Computed values

* ordered Ba0.5Sr0.5ZrO3 in Amm2, biaxially strained by -1.5% in the (001) plane: r2SCAN computed energy gap 3.87 eV
* AlGaO3 in Cm: LDA computed energy gap 3.10 eV [experimental value: AlGaO3 (alloy, R-3c): band gap = 6.45 eV (film, XPS energy-loss onset)]
* Zr4CN3 in R-3m, biaxially strained by +2.4% in the (0001) plane: PBEsol computed energy gap 0.00 eV
* ordered Al0.625Ga0.375Te0.5Se0.5, freestanding sheet: HSE06@PBE computed energy gap 1.92 eV